HgCuBa₂S₄ (P4/mmm), Bi incorporated on the Hg sublattice (BiHg), 1 of 4 replaced by LDA (remark: doubtful) => electronic DOS in a window of about ±0.4 eV centered on the Fermi energy 0.212 states/eV per atom
D019 SnNi₃, neutral Ni antisite on the Sn site (NiSn), supercell size: 24 atoms by PBEsol (remark: doubtful) => electronic DOS in a window of about ±0.4 eV centered on the Fermi energy 1.022 states/eV per atom, spin polarization near EF -11.54 %, total spin moment ms of the cell 1.429 Bohr magnetons
ordered Mg₀.₅Cd₀.₅F₂ (Cmmm), (100) slab, film 3.5 angstroms in thickness by LDA => E_vac − E_VBM 7.01 eV
CdZn5S4TeSe (Cm) by Stillinger-Weber (force field) => B0 80 GPa
Bi₂LaLi₃, thin (101̄0)-oriented layer, approx. thickness 12 Å, Ag instead of the outermost Li by HSE06 (remark: doubtful: the step to a band edge, which was taken from another method's bands, may not hold here) => CBM depth below vacuum 4.34 eV
tetradymite-type Sb₂SeTe₂ (R3̄m), two-dimensional (2D) nanosheet, 2L by PW91 => E_vac − E_VBM 4.77 eV
HgMg₂ (Pnma), (100) slab, film 12.2 angstroms in thickness by r²SCAN (remark: doubtful: it includes the strain energy of another functional's geometry) => specific surface energy 0.72 J m-2
Li3LaCSe (Cm), As substituting for Se, 1 in 4 by vdW-DF-cx (remark: doubtful) => total spin moment ms of the cell 0.142 Bohr magnetons, largest on-site spin moment 0.062 Bohr magnetons
NiPdGeSi (P2₁/m), neutral Ge vacancy (VGe), relative to the pure elements, supercell of 32 atoms by PBE (remark: doubtful: it includes the strain energy of another functional's geometry) => E_f 1.03 eV
Au₅AgPt₆ (I4mm) by PBEsol => formation energy 0.01 eV per atom
BiSb₃Te₆ (Cm) by PBE+D3(BJ) => a-axis length 7.457 Å, unit-cell parameter b 4.305 Å, unit-cell parameter c 20.13 Å
S-phase Al₂CuMg, (001) slab, film 14.2 angstroms in thickness by PW91 (remark: doubtful: it includes the strain energy of another functional's geometry) => specific surface energy 1.36 J m-2
VF₂ (P4₂/mnm), neutral H interstitial (Hᵢ), in-plane strain: +0.5% biaxial, plane: (001), cell size: 24 atoms, μ_F at the F-rich limit by PBE (remark: doubtful: it includes the strain energy of another functional's geometry) => E_f 1.12 eV
half-Heusler FeTaSb (F4̄3m) by SCAN (remark: doubtful: it includes the strain energy of another functional's geometry) => formation energy -0.29 eV per atom
Mo₃KS₃ (P6₃/m), (0001) slab, film 4.4 angstroms in thickness by LDA => E_vac − E_VBM 4.36 eV
CdSiNSb (P3m1), (112̄0) slab, film 5.9 angstroms in thickness by PBEsol => calculated band-gap energy 0.80 eV
rutile TiO₂ (P4₂/mnm), (001) slab, film 4.4 angstroms in thickness by PBE => CBM depth below vacuum 3.88 eV; vs lab value: TiO2 (rutile, P42/mnm): electron affinity 4 eV (single crystal, vacuum-reduced n-type, derived using Au work function 4.9 eV, Au Schottky barrier height)
Al4AsSb3 (R3m), (11-20) surface, 10.7 Å film by r²SCAN => CBM depth below vacuum 4.31 eV
CoMo (P4/mmm) by AM05 => calculated band-gap energy 0.00 eV
Zr2NbMn8Al (P3m1) by PBE => electronic DOS in a window of about ±0.4 eV centered on the Fermi energy 1.244 states/eV per atom, spin polarization near EF 2.45 %, largest on-site spin moment 1.309 Bohr magnetons, excess enthalpy over a mechanical mixture of P3m1 Zr₃Mn₈Al and P3m1 Nb₃Mn₈Al 3.940 meV per atom
orthorhombic TiNiSi (Pnma), (010) surface, 5.4 Å film by PBEsol => electronic DOS in a window of about ±0.2 eV centered on the Fermi energy 1.306 states/eV per atom
MgH2O2, Li substituting for Mg in a sheet, 1 in 7 by r²SCAN (remark: doubtful: it includes the strain energy of another functional's geometry) => substitution energy 4.74 eV
hcp Lu by SevenNet-l3i5 (machine-learned potential) => volume per atom 29.5 Å³ per atom; vs lab value: volume 29.69 Å³/atom (diffraction)
Al₁₆Ir₇Ti₆ (Fm3̄m) by r²SCAN (remark: doubtful) => electronic DOS in a window of about ±0.4 eV centered on the Fermi energy 0.427 states/eV per atom
FeB-type TiSi (Pnma), (100) slab, film 9.7 angstroms in thickness by PBE => electronic DOS in a window of about ±0.2 eV centered on the Fermi energy 0.562 states/eV per atom
hR3-CaSi₂, As incorporated on the Si sublattice (AsSi), 1 of 32 replaced by r²SCAN (remark: doubtful) => electronic DOS in a window of about ±0.4 eV centered on the Fermi energy 0.213 states/eV per atom
MgSn3O4 (Pmm2) by revTPSS => conduction-band effective mass 0.40 mₑ
ZnScInO₄ (R3m), (112̄0) slab, film 3.4 angstroms in thickness by PW91 => CBM depth below vacuum 3.40 eV
ordered PdGe₀.₅Si₀.₅ (Pmn2₁), (100) slab, film 7.0 angstroms in thickness by PBE => electronic DOS in a window of about ±0.2 eV centered on the Fermi energy 0.349 states/eV per atom
Ag₄GdLi₃ (Im3̄m) by WC => spin polarization near EF -36.16 %, largest on-site spin moment 6.987 Bohr magnetons
ZrSeTe, Bi incorporated on the Te sublattice (BiTe) in a sheet, biaxial strain ε∥ = -2%, Bi doping level 14.3% by PBE (remark: doubtful) => electron work function 4.91 eV
ordered InP₀.₄As₀.₆ (Cm), Si incorporated on the P sublattice (SiP) (site 2 of 2), 1 of 6 replaced by PBEsol (remark: doubtful) => substitution energy 1.43 eV